Computed values

[r2SCAN+U] Cu2NiMn3O8 (#166): distance between the nearest manganese and oxygen atoms = 1.93 Å, distance between the nearest copper and oxygen atoms = 1.97 Å, distance between the nearest nickel and oxygen atoms = 2.05 Å
[DFT-r2SCAN] SrCaLaSbO6 (#7) (remark: signs depend on the cell's orientation): r23 = -2.42 pm/V, r42 = -2.13 pm/V, r13 = 2.06 pm/V, r51 = 1.93 pm/V, r11 = 1.70 pm/V, r31 = -1.25 pm/V
[r2SCAN and r2SCAN+rVV10] CsDySiS4 (#19): clamped-ion dielectric permittivity ε(∞) = 4.33, ionic dielectric constant ε_ion = 4.58, refractive index = 2.08, optical birefringence = 0.208, below-bandgap Fresnel reflectance = 0.123, electronic polarizability = 23.1 Å³ per formula unit
[DFT-r2SCAN] scheelite-type LiBiF4: dimensionless Fröhlich hole–LO-phonon coupling strength = 10, electron Fröhlich coupling constant = 6.5
[DFT-r2SCAN] V3S4 (P63/m), at 600 K: median phonon group velocity (heat-carrying modes, minimum-κ direction) = 2.3 km/s, κ-weighted median phonon lifetime for transport along the least conductive direction = 6.7 ps
[DFT-r2SCAN] B20 PtAl (#198): intrinsic resistivity at 300 K = 23.0 uOhm cm [measured: resistivity 51 μΩ cm (cubic chiral B20 (FeSi type), single crystal, 300 K, electrical transport)]
[HSE06 with spin–orbit coupling] RuTe2 (Pa-3), electrons: maximum power factor divided by relaxation time at 300 K = 2.2 ×10¹⁰ W/(m K² s), maximum power factor divided by relaxation time at 600 K = 5.9 ×10¹⁰ W/(m K² s), maximum power factor divided by relaxation time at 900 K = 10 ×10¹⁰ W/(m K² s)
[r2SCAN+rVV10] CsTmCoS3 (Cmcm): mean on-site force constant Φ_ii of Cs = 33 N/m, mean on-site force constant Φ_ii of Tm = 143 N/m, mean on-site force constant Φ_ii of Co = 139 N/m, mean on-site force constant Φ_ii of S = 119 N/m
[r2SCAN+U+rVV10] TlWBr6 (#15): W spin moment magnitude (with SOC) = 0.74 μ_B
[DFT-r2SCAN] Sr2NBr (R-3m), at 600 K: median free path of the heat carriers = 6.2 nm, median group velocity of heat-carrying phonons = 2.2 km/s, median relaxation time τ of the heat carriers = 2.8 ps
[r2SCAN with spin–orbit coupling] CaAl12Si4O27 (#147), holes (remark: The holes are so heavy that they may hop rather than move in bands, which the calculation assumes): 600 K Seebeck coefficient when doped to 1e+18 carriers per cubic centimeter = 850 μV/K, 600 K Seebeck coefficient when doped to 1e+19 carriers per cubic centimeter = 651 μV/K, 600 K Seebeck coefficient when doped to 1e+20 carriers per cubic centimeter = 453 μV/K, 600 K Seebeck coefficient when doped to 1e+21 carriers per cubic centimeter = 255 μV/K
[DFT-r2SCAN] TeO2 (Fdd2) (remark: signs depend on the cell's orientation): r42 = -6.32 pm/V, r51 = -4.77 pm/V, r33 = -4.72 pm/V, r13 = -1.67 pm/V, r23 = -1.66 pm/V
[PBEsol with spin–orbit coupling] IrTe2 (#12): median phonon energy weighted by contribution to the resistivity at 77 K = 12 meV
[DFT-r2SCAN] KNaS (#62): vibrational free energy at 50 K = 28 meV per atom, vibrational free energy at 100 K = 24 meV per atom, vibrational free energy at 200 K = 4 meV per atom, vibrational free energy at 298 K = -28 meV per atom, vibrational free energy at 600 K = -167 meV per atom, vibrational free energy at 1000 K = -412 meV per atom
[r2SCAN with spin–orbit coupling] hR6-CaSi2, holes (remark: The undoped crystal's own electrons and holes change the coefficient by 10 μV/K or more up to 10²¹ per cm³ at 300 K, up to 10²¹ at 600 K and up to 10²¹ at 900 K, and the second set's often at heavier doping and lower temperature too. Those values, of which some even have their sign reversed, hang on the overlap, and on giving electrons and holes the same relaxation time. r2SCAN can close a real gap. HSE06 gives these bands no gap): 300 K Seebeck coefficient when doped to 1e+18 carriers per cubic centimeter = -11 μV/K, 300 K Seebeck coefficient when doped to 1e+19 carriers per cubic centimeter = -11 μV/K, 300 K Seebeck coefficient when doped to 1e+20 carriers per cubic centimeter = -11 μV/K, 300 K Seebeck coefficient when doped to 1e+21 carriers per cubic centimeter = -13 μV/K
[r2SCAN+rVV10] Ba5Sb3F (I4/mcm), at 300 K: intragrain lattice thermal conductivity along a for a grain size of 100 nm = 0.46 W m⁻¹ K⁻¹, single-grain lattice thermal conductivity κ_l (b axis, 100 nm grain) = 0.46 W m⁻¹ K⁻¹, lattice contribution to the thermal conductivity along c within one grain of size 100 nm = 0.40 W m⁻¹ K⁻¹
[DFT-PBEsol] monoclinic Cr3Se4 (C2/m): majority-spin plasma energy = 1.8 eV, majority-spin DOS at E_F = 0.20 per eV per atom, λ (majority spin) = 0.30, majority-spin transport electron-phonon coupling constant = 0.35, minority-spin plasma energy = 1.5 eV, Fermi-level DOS of minority-spin electrons = 0.15 per eV per atom
[DFT-r2SCAN] Zr(AsO4)F (C2/m): formation energy per atom = -2.61 eV per atom
[DFT-r2SCAN] beta-CaSiO3 (#2): Fröhlich polaron binding energy E_p (hole) = 694 meV, electron polaron binding energy (Fröhlich model) = 161 meV
[r2SCAN with spin–orbit coupling] α-Hf2O(PO4)2 (#12), electrons: maximum power factor divided by relaxation time at 300 K = 9.4 ×10¹⁰ W/(m K² s), maximum power factor divided by relaxation time at 600 K = 12 ×10¹⁰ W/(m K² s), maximum power factor divided by relaxation time at 900 K = 14 ×10¹⁰ W/(m K² s)
[r2SCAN+rVV10] La2AgGaSe5 (Cmc21) (remark: without LO-TO splitting): maximum zone-center phonon frequency (no LO-TO splitting) = 275 1/cm
[r2SCAN+rVV10] KNaSe (#62): rms vibrational amplitude of potassium along a single axis at T = 0 K = 0.065 Å, rms vibrational amplitude of sodium along a single axis at T = 0 K = 0.071 Å, rms vibrational amplitude of selenium along a single axis at T = 0 K = 0.049 Å
[DFT-r2SCAN] Pr4NS3Cl3 (#186): distance between the nearest praseodymium and nitrogen atoms = 2.30 Å, distance between the nearest praseodymium and sulfur atoms = 2.83 Å, distance between the nearest praseodymium and chlorine atoms = 2.94 Å
[r2SCAN+U] Ag2CuMnO4 (P2/m), at 600 K: frequency below which phonons contribute 50% of κ_L = 109 1/cm, frequency below which phonons contribute 90% of κ_L = 308 1/cm
[r2SCAN+rVV10] Rb3BAs2 (#15), 300 K: phonon frequency below which 50% of the heat is carried for a grain size of 100 nm = 31 1/cm, phonon frequency below which 90% of the heat is carried for a grain size of 100 nm = 75 1/cm
[r2SCAN+rVV10] Pt2Te3 (R-3m), at 300 K: frequency below which phonons contribute 50% of κ_L = 55 1/cm, frequency below which phonons contribute 90% of κ_L = 92 1/cm
[r2SCAN with spin–orbit coupling] monoclinic GaTe (C2/m), electrons: 900 K Seebeck coefficient when doped to 1e+18 carriers per cubic centimeter = -657 μV/K, 900 K Seebeck coefficient when doped to 1e+19 carriers per cubic centimeter = -461 μV/K, 900 K Seebeck coefficient when doped to 1e+20 carriers per cubic centimeter = -272 μV/K, 900 K Seebeck coefficient when doped to 1e+21 carriers per cubic centimeter = -126 μV/K
[r2SCAN and r2SCAN+rVV10] SrCl2·6H2O (P321): static dielectric constant ε_0 = 6.3 [measured: static permittivity 8.52 (298 K)]
[DFT-r2SCAN] KNaSmTaO5 (#129): rms thermal displacement of K atoms parallel to c at 298 K = 0.212 Å, K RMS displacement ⊥ c at 298 K = 0.123 Å, rms thermal displacement of Na atoms parallel to c at 298 K = 0.093 Å, Na RMS displacement ⊥ c at 298 K = 0.092 Å, rms thermal displacement of Sm atoms parallel to c at 298 K = 0.084 Å, Sm RMS displacement ⊥ c at 298 K = 0.069 Å
[r2SCAN with spin–orbit coupling] Ag2Ga2SeS3 (#5), electrons: 900 K Seebeck coefficient when doped to 1e+18 carriers per cubic centimeter = -412 μV/K, 900 K Seebeck coefficient when doped to 1e+19 carriers per cubic centimeter = -222 μV/K, 900 K Seebeck coefficient when doped to 1e+20 carriers per cubic centimeter = -81 μV/K
[HSE06 with spin–orbit coupling] SrMg2As2 (#164), holes: maximum PF/τ at 600 K with a Seebeck coefficient of at least 100 μV/K in magnitude = 20 ×10¹⁰ W/(m K² s)
[HSE06 with spin–orbit coupling] K4CdAs2 (R-3m): undoped conductivity σ divided by scattering time τ at 900 K = 0.0057 ×10¹⁸ per Ω m s